rhombohedral InGa2AlAs4 (space group No. 160) by r²SCAN (remark: without LO-TO splitting) → ω_max(Γ) 368 1/cm
Heusler FeCo2Ga by PET-OMat-S (machine-learned potential) (remark: without LO-TO splitting) → ω_max(Γ) 252 1/cm
alpha-Sr2VO4 (space group I4/mmm), +3% biaxial strain in the (001) plane, other dimensions held by GGA-PBEsol (remark: without LO-TO splitting) → ω_max(Γ) 516 1/cm [experiment: unstrained Sr2VO4 (tetragonal K2NiF4-type, I4/mmm): highest zone-centre phonon = 612 cm⁻¹ (ceramic, 13 K, infrared reflectivity)]
tetragonal Y3Fe2Hg (space group No. 123) by PET-OMat-S (machine-learned potential) (remark: not the ground state; without LO-TO splitting) → ω_max(Γ) 174 1/cm
orthorhombic Ba4BiAsO8 (space group No. 65), [100] axis strained uniaxially by +1.5% by GGA-PBEsol (remark: without LO-TO splitting) → ω_max(Γ) 638 1/cm
fluorite-type PtSn2, under biaxial strain of +2% in the (111) plane by PET-OMAD-S (machine-learned potential) (remark: without LO-TO splitting) → ω_max(Γ) 144 1/cm
trigonal Ca2TeCl2 (space group No. 164) by GGA-PBEsol (remark: without LO-TO splitting) → ω_max(Γ) 225 1/cm
cubic silicon (space group No. 206), [001] axis strained uniaxially by +3% by SG4 (remark: doubtful: differences from other cells or methods may come from unequal k-meshes, smearings or other settings; without LO-TO splitting) → ω_max(Γ) 462 1/cm [experiment: unstrained Si (diamond, Fd-3m): highest zone-centre phonon = 520.2 cm⁻¹ (single crystal, 298 K, Raman scattering)]